Simulation summary

LaScO3 (P3m1) by HSE03 → computed smallest direct gap 5.152 eV [expt.: LaScO3 (Pnma): band gap 6.0 eV (onset of optical conductivity)]
Na<sub>3</sub>Ag<sub>2</sub> (P4/mmm), 1 GPa by DFT (PBEsol) → lattice constant a 3.667 Å, lattice constant c 16.95 Å, density 4.149 g/cm³, mean distance to the nearest neighbour 3.045 Å, shortest distance from Ag to its first shell of neighbours 2.964 Å, longest distance from Ag to its first shell of neighbours 3.087 Å
fluorite-type AuAl<sub>2</sub>, [001] axis strained uniaxially by +0.8% by EAM (force field) → lowest optical phonon at the zone centre (negative if imaginary) 166.1 cm⁻¹
FeSi (P6<sub>3</sub>/mmc), starting prototype: NiAs by DFT (PBEsol) → density of states within about 0.2 eV of the Fermi level 0.903 states/eV per atom, mean Fermi velocity 3.178 10⁵ m/s, spin polarisation near the Fermi level 13.16 %, energy relative to the P213 structure 179.7 meV/atom
LiInO2 (Pna21), at 4 GPa by DFT (PBE) → computed band gap 1.69 eV [expt.: LiInO2 (I41/amd): optical gap 4.0 eV (from a Tauc plot, at an unstated temperature, by diffuse reflectance, on a powder)]
Sc2GaAlO6 (Cm) by DFT (PBEsol) → volume 10.7 Å³ per atom
ordered LiCl<sub>0.8</sub>Br<sub>0.2</sub> (Immm), 2.5 GPa by DFT (PBEsol) → longest distance from Br to its first shell of neighbours 2.605 Å, change in volume -6.231 %
Ru (Fm-3m) by CHGNet 0.3.0 (machine-learned potential) → bulk modulus 284 GPa [expt.: Ru (hcp, P63/mmc): bulk modulus 327 GPa]